Calculations on WY2O6 (No. 4) with DFT-PBE yield a heat of formation of -3.0 eV/atom. In experiments on WY2O6 (P2/c), the formation enthalpy is -2929 kJ/mol, or -3.373 eV/atom.
Calculations on Cs2PbO3 (Cmcm) with derived from G0W0@HSE06 yield an Eg(G0W0) − Eg(HSE06) of 0.89 eV.
Calculations on CaCrMoO4 (Imma) with r2SCAN+U (remark: the magnetic order is undecided) yield a magnetic moment of 0.0 μB/atom.
Calculations on InBa2LiS4 (No. 82) with DFT-HSE06 yield a theoretical direct band gap of 3.31 eV. In experiments on InBa2LiS4 (P21/c), the band gap is 3.05 eV (diffuse reflectance).
With DFT-PBE, we obtain for Ir2NbAl (P63/mmc) a heat of formation of -0.6 eV/atom.
With DFT-r2SCAN, we obtain for RuNa2SbO6 (No. 12) a heat of formation of -1.5 eV/atom.
With HSEsol, we obtain for KAlS2 (Pna21) a heat of formation of -1.4 eV/atom.
With DFT-r2SCAN, we obtain for LuOBr (No. 129) a volume per atom of 20 Å3/atom. Experimentally, it has a volume of 19.73 Å³/atom (293 K, diffraction).